| formula | space group | system | functional | remark | result | experimental value |
|---|---|---|---|---|---|---|
| CrAlB₃ | Cm | - | PET-OMat-S (machine-learned potential) | - | polycrystalline shear modulus in the Voigt-Reuss-Hill approximation 142.3 GPa; modulus of elasticity (Hill average) 348.9 GPa; ν_VRH 0.226; longitudinal wave speed cL in a polycrystal 9.956 km s⁻¹; isotropic aggregate VS 5.923 km s⁻¹; elastic Debye temperature θD 934.3 K | - |
| ScSn₂SbTe₅ | P3m1 | - | rVV10 | doubtful | polycrystalline shear modulus in the Voigt-Reuss-Hill approximation 21.76 GPa; modulus of elasticity (Hill average) 54.96 GPa; stiffness matrix element C11 69.39 GPa; stiffness matrix element C12 21.55 GPa; stiffness matrix element C13 26.86 GPa; stiffness matrix element C33 58.82 GPa | - |
| ordered In₁.₅Ga₀.₅O₃ | R3 | - | GGA-PBE | - | calculated maximum bandgap in the neighbourhood of the Fermi energy 1.216 eV; calculated HOMO-LUMO energy gap ΔEHL 1.216 eV | - |
| 2H-WTe2 | P63/mmc | sheet, 1 layer | optB88-vdW | - | calculated band-gap energy 1.10 eV | WTe2 (1T', 6-layer polytype): band gap = 0.06 eV (quantum spin Hall monolayer on bilayer graphene/6H-SiC, scanning tunneling spectroscopy) |
| Cu3Ti-type Cu₃Sn | - | - | LDA | - | N(E) within ~0.2 eV of EF 0.260 states/eV per atom | - |
| Ge₃Si₂C | Imm2 | - | r²SCAN | - | ΔHf 0.19 eV/atom | - |
| GeSi₂C₂Sn | P3m1 | - | GGA-PBEsol | - | ΔHf 0.38 eV/atom | - |
| MgAg₃ | - | film with its surfaces parallel to the (100) planes, thickness ~8 Å, Cd replacing the outermost Mg atoms | revPBE | doubtful | N(E) within ~0.2 eV of EF 0.320 states/eV per atom | - |
| rock-salt SnTe | Fm-3m | - | LDA | doubtful | polycrystalline shear modulus in the Voigt-Reuss-Hill approximation 33.81 GPa; modulus of elasticity (Hill average) 83.28 GPa; stiffness matrix element C11 149.7 GPa; stiffness matrix element C12 2.70 GPa; stiffness matrix element C44 18.90 GPa; ν_VRH 0.232 | shear modulus = 20.8 GPa (isotropic average of measured elastic constants), Young's modulus = 51.2 GPa (ultrasonic pulse echo), C11 = 112.5 GPa (298 K), C12 = 7.5 GPa (298 K), C44 = 9.7 GPa (rock salt, 293 K), Poisson's ratio = 0.3 (ultrasonic pulse echo) |
| Ni2Cu3 | Immm | - | GGA-PBE | - | net spin moment 0.08 μB/atom | - |
| YCrO₃ | Pnma | (100) facet, 5.5 Å thick film | GGA-PBEsol | not the ground state | specific surface energy 1.56 J/m² | - |
| β-Mn₂V₂O₇ | C2/m | neutral vacancy on the O sublattice (4-fold site), 33-atom supercell, elemental reference states | GGA-PBE | - | formation enthalpy 4.22 eV | - |
| HfTiSi₂O₈ | P1 | - | PBE0 | - | calculated band-gap energy 6.77 eV | - |
| TaNbAsP | Imm2 | (010) surface, 6.8 Å film | GGA-PBEsol | - | workfunction 4.78 eV | - |
| fluorite-type Al₂Cu | - | (110) facet, 10.2 Å thick film | GGA-PBE | - | mean nearest-neighbor separation 2.502 Å; separation of the film's two opposite outermost atomic planes 8.234 Å; minimum interatomic distance 2.492 Å | - |
| ordered PtSe₀.₂₅S₁.₇₅ | P3m1 | - | PBE+D3(BJ) | without LO-TO splitting | maximum zone-center phonon frequency (no LO-TO splitting) 351 cm^-1 | - |